{"formula": "As1 B1 Ga1 Sb1", "sg": "Pmm2", "xc": "PET-MAD-S 1.6 (machine-learned potential)", "cell volume per atom [Å^3/atom]": 20}
{"formula": "C2 Mo1 Si1", "sg": "P63mc", "xc": "DFT (PBEsol)", "cell volume per atom [Å^3/atom]": 11}
{"formula": "NiCrO4 (nickel(II) chromate)", "sg": "Cmcm", "case": "ε_biax = -0.8% in the (001) plane", "xc": "MACE-MPA-0 (machine-learned potential)", "cell volume per atom [Å^3/atom]": 12, "experiment": "unstrained NiCrO4 (Cmcm): volume 11.51 Å³/atom (diffraction)"}
{"formula": "Ba2 Hf1 O6 Zr1", "sg": "Fm-3m", "xc": "DFT (PBE)", "cell volume per atom [Å^3/atom]": 15}